Computed values

crystal, space group, case, functional, remark, result, experiment
monoclinic SrCuC, No. 14, -, DFT (r2SCAN), -, ΔHf -0.1 eV/atom, -
orthorhombic NiMo2O7, No. 60, -, r²SCAN+U+rVV10, the magnetic order is undecided, net magnetization 0.2 μ_B/atom, -
BaLaO2, P-3m1, -, DFT (r2SCAN), -, crystallographic density Dx 5.72 g/cm3; energy above the convex hull of competing phases 85 meV/atom; cohesive energy 5.83 eV/atom; density of states at the Fermi level 0.26 per eV per atom, -
trigonal CdTe (cadmium telluride), No. 164, -, r²SCAN+rVV10, -, volume 34 Å^3/atom, CdTe (F-43m): volume = 34.01 Å³/atom (diffraction)
tetragonal Sn2OS3, No. 142, -, r²SCAN+rVV10, -, volume 27 Å^3/atom, -
monoclinic MnFe2O4 (manganese ferrite), No. 6, (110) face, r²SCAN+U, -, surface energy σ 1.2 J/m^2, -
ZnGa2SiS6, C2, no spin, r²SCAN+rVV10, -, ΔHf -0.8 eV/atom, -
Ti2S, Pnnm, -, "r²SCAN+DMFT at 600 K with a fixed double counting, paramagnetic", -, DMFT bandgap Eg in the PM phase 0.0 eV; DMFT mass enhancement 1.20; DMFT-calculated electronic heat capacity coefficient per f.u. 4.9 mJ/(mol K²); max. local √⟨m_z²⟩ (DMFT) 1.63 μB; largest PM-state long-lived site magnetic moment along one axis calculated with DMFT 0.10 μB, "band gap = 0 eV (metallic, no gap)"
tetragonal Na2CaO2, No. 122, -, DFT (r2SCAN), -, volume 16 Å^3/atom, -
cubic Mn3MoO6, No. 206, -, r²SCAN+U, -, net magnetization 1.5 μ_B/atom, -
trigonal HfSnMoTe6, No. 143, -, r²SCAN+rVV10, -, volume 30 Å^3/atom, -
rhombohedral C2NF3, No. 160, gap: G0W0, G₀W₀@r²SCAN, -, "computed smallest direct gap from G₀W₀, neglecting the electron–hole interaction 13.07 eV", -
rhombohedral PdGa2O3, No. 166, -, DFT (r2SCAN), the magnetic order is undecided, net magnetization 0.1 μ_B/atom, -
hexagonal Os7Ir3B10, No. 187, NM calculation, DFT (r2SCAN), -, ΔHf -0.2 eV/atom, -
triclinic Sc2Au3P4, No. 2, -, r²SCAN+rVV10, -, crystallographic density Dx 7.13 g/cm3; energy above the convex hull of competing phases 106 meV/atom; cohesive energy 4.49 eV/atom; density of states at the Fermi level 0.08 per eV per atom, -
CaMgCoSnS4, P21/m, -, DFT (r2SCAN), -, volume 22 Å^3/atom, -